According to r2SCAN meta-GGA, Fe2Rh3 (C2/m) has a volume per atom of 13.3 Å^3/atom. According to r2SCAN+rVV10, YAgUS$_4$ (Imma) has a volume per atom of 25.2 Å^3/atom. According to r2SCAN+U, Na$_{14}$Fe$_2$O$_9$ (P$\bar{1}$) has a volume per atom of 13.9 Å^3/atom. At the r2SCAN+rVV10 level, C$_5$H$_3$CdN$_5$O$_2$ (P2$_1$/c) shows a volume per atom of 11.5 Å^3/atom. Experiment gives C5H3CdN5O2 (P21/c) a volume of 11.88 Å³/atom (293 K, diffraction). According to r2SCAN meta-GGA, La$_2$CuN$_2$ (I4/mmm) has a volume per atom of 17.4 Å^3/atom. At the r2SCAN+rVV10 level, Cs3BiF (P21/c) shows a volume per atom of 41.5 Å^3/atom. At the r2SCAN+rVV10 level, CsK$_2$Cd$_2$Cl$_7$ (I4/mmm) shows a volume per atom of 28.9 Å^3/atom. At the r2SCAN+rVV10 level, C$_{11}$H$_{13}$ClN$_2$O$_2$ (P2$_1$) shows a volume per atom of 9.5 Å^3/atom. According to r2SCAN+rVV10, ordered SrTe$_{0.5}$Se$_{0.5}$ (P4/mmm) has a volume per atom of 33.9 Å^3/atom. At the r2SCAN meta-GGA level, AgInGaSn (Pmm2) shows a volume per atom of 22.0 Å^3/atom. At the r2SCAN meta-GGA level, Y$_3$GaC (Imma) shows a volume per atom of 22.7 Å^3/atom. At the r2SCAN meta-GGA level, Mo$_2$Ru$_5$SiB$_2$ (P4/mbm) shows a volume per atom of 12.1 Å^3/atom. According to r2SCAN meta-GGA, Gd$_6$PuO$_{12}$ (R$\bar{3}$) has a volume per atom of 14.6 Å^3/atom. According to r2SCAN meta-GGA, Cs2K3IrO6 (C2/m) has a volume per atom of 19.5 Å^3/atom. According to r2SCAN meta-GGA, TaFe$_9$Al$_2$ (P4/mmm) has a volume per atom of 12.3 Å^3/atom. At the r2SCAN meta-GGA level, K$_3$Hg$_2$PtO$_6$ (C2/m) shows a volume per atom of 15.0 Å^3/atom.